Relaxed structures from a DFT study of Rh on In's site in In2O3 (Ia-3)

They can include metastable forms and reference structures, such as a clean host or a free molecule. Learned potentials proposed many of the starting structures, and made any amorphous part.

A periodic cell (In31O48Rh, charge +1, net moment 1 μB), relaxed in DD-RSH-CAM:
80
Lattice="0 0 -10.1568 0 10.1568 0 10.1568 0 0" pbc="T T T"
In 7.628 2.173 -10.147
In 2.531 2.877 -10.137
O 8.855 8.909 -9.322
O 3.673 1.353 -9.205
O 6.51 3.732 -9.191
O 1.408 6.46 -9.189
O 9.274 1.321 -8.877
O 1.273 9.299 -8.877
O 0.963 3.681 -8.811
O 8.8 6.107 -8.766
O 6.053 6.513 -8.831
O 4.053 8.754 -8.811
O 6.444 0.973 -8.748
O 3.728 4.106 -8.743
In 5.087 2.549 -7.964
In 0.012 7.62 -7.985
In 2.88 0.025 -7.634
In 2.2 5.086 -7.613
In 7.272 5.093 -7.627
In 7.979 10.155 -7.637
In 0.02 2.53 -7.286
In 5.064 7.619 -7.285
O 1.353 0.958 -6.483
O 8.818 4.105 -6.522
O 3.731 6.056 -6.498
O 9.187 8.742 -6.48
O 6.431 9.182 -6.516
O 4.106 1.419 -6.437
O 6.057 3.666 -6.433
O 0.975 6.504 -6.434
O 8.754 1.352 -6.096
O 1.419 3.723 -6.056
O 6.489 6.425 -6.068
O 3.646 8.819 -6.063
In 2.549 2.196 -5.074
In 7.616 2.88 -5.1
In -0.001 5.076 -5.087
In 5.078 5.076 -5.087
In 2.54 7.271 -5.074
In 7.606 7.955 -5.099
In -0.001 10.154 -5.087
In 5.078 10.155 -5.087
O 6.51 1.333 -4.11
O 3.667 3.727 -4.106
O 8.737 6.428 -4.118
O 1.401 8.8 -4.078
O 3.725 0.969 -3.657
O 0.969 1.409 -3.693
O 9.18 3.648 -3.74
O 6.424 4.095 -3.675
O 1.337 6.048 -3.651
O 4.099 6.486 -3.74
O 6.049 8.733 -3.737
O 8.802 9.194 -3.69
In 5.091 2.533 -2.889
In 10.135 7.622 -2.887
In 7.955 5.066 -2.561
In 2.883 5.059 -2.547
In 7.276 10.127 -2.54
In 2.176 10.154 -2.537
In 10.144 2.532 -2.188
In 5.069 7.603 -2.209
O 6.103 1.398 -1.363
O 1.355 4.045 -1.408
O 6.427 6.045 -1.43
O 9.193 6.471 -1.362
O 3.712 9.179 -1.426
O 8.883 0.853 -1.295
O 4.103 3.639 -1.343
O 0.881 8.831 -1.296
O 8.747 3.692 -0.985
O 3.645 6.42 -0.983
O 6.483 8.799 -0.969
O 1.301 1.243 -0.851
In -0.001 5.076 -0.009
In 5.078 5.076 -0.009
In 7.624 7.276 -0.036
In 2.527 7.979 -0.027
Rh 0 10.155 -0.008
In 5.078 10.154 -0.008

A periodic cell (In31O48Rh), relaxed in DD-RSH-CAM:
80
Lattice="0 0 -10.1568 0 10.1568 0 10.1568 0 0" pbc="T T T"
In 7.643 2.165 -10.147
In 2.518 2.863 -10.149
O 8.818 8.857 -9.253
O 3.671 1.349 -9.194
O 6.505 3.725 -9.187
O 1.417 6.436 -9.189
O 9.249 1.339 -8.859
O 0.964 3.672 -8.809
O 8.806 6.079 -8.75
O 6.053 6.506 -8.818
O 4.077 8.747 -8.81
O 1.298 9.249 -8.821
O 6.435 0.97 -8.741
O 3.726 4.102 -8.743
In 5.084 2.541 -7.965
In 0.011 7.644 -7.994
In 2.862 0.009 -7.64
In 2.193 5.085 -7.618
In 7.274 5.086 -7.624
In 7.991 10.143 -7.647
In 0.009 2.519 -7.295
In 5.07 7.622 -7.278
O 1.349 0.964 -6.487
O 8.814 4.101 -6.509
O 3.731 6.054 -6.495
O 6.43 9.184 -6.509
O 4.101 1.415 -6.432
O 6.053 3.664 -6.427
O 0.971 6.506 -6.434
O 9.185 8.739 -6.439
O 8.746 1.349 -6.082
O 1.415 3.727 -6.057
O 6.492 6.424 -6.057
O 3.649 8.816 -6.058
In 5.077 -0.001 -5.081
In 10.155 0 -5.081
In 2.54 2.194 -5.074
In 7.621 2.881 -5.088
In 5.077 5.078 -5.081
In 10.155 5.078 -5.081
In 2.534 7.275 -5.073
In 7.614 7.962 -5.088
O 6.505 1.341 -4.104
O 3.663 3.732 -4.105
O 8.74 6.429 -4.105
O 1.408 8.807 -4.08
O 3.724 0.973 -3.653
O 0.969 1.417 -3.723
O 9.183 3.65 -3.728
O 6.423 4.102 -3.666
O 1.34 6.055 -3.653
O 4.101 6.492 -3.735
O 6.053 8.74 -3.729
O 8.806 9.191 -3.675
In 5.085 2.535 -2.884
In 10.146 7.637 -2.866
In 2.164 0.013 -2.515
In 2.88 5.071 -2.538
In 7.961 5.071 -2.544
In 7.292 10.147 -2.522
In 10.143 2.512 -2.167
In 5.07 7.615 -2.197
O 6.078 1.409 -1.352
O 1.349 4.077 -1.412
O 6.429 6.054 -1.418
O 9.191 6.484 -1.352
O 3.719 9.186 -1.42
O 8.856 0.906 -1.341
O 4.101 3.65 -1.343
O 0.905 8.819 -1.302
O 8.737 3.72 -0.973
O 3.649 6.431 -0.975
O 6.483 8.807 -0.967
O 1.337 1.299 -0.909
In 5.077 0 -0.003
Rh 10.155 0.001 -0.002
In 5.077 5.078 -0.003
In 10.155 5.078 -0.003
In 7.636 7.293 -0.012
In 2.511 7.991 -0.016
